r²SCAN+D3(BJ) gives TaS₂ (tantalum disulphide) (No. 166) (remark: without LO-TO splitting) a highest phonon wavenumber at q = 0 (without LO–TO splitting) of 383 cm⁻¹. As measured, TaS2 (2H, P63/mmc) has a highest zone-centre phonon of 404 cm⁻¹ (single crystal, 300 K, Raman spectroscopy).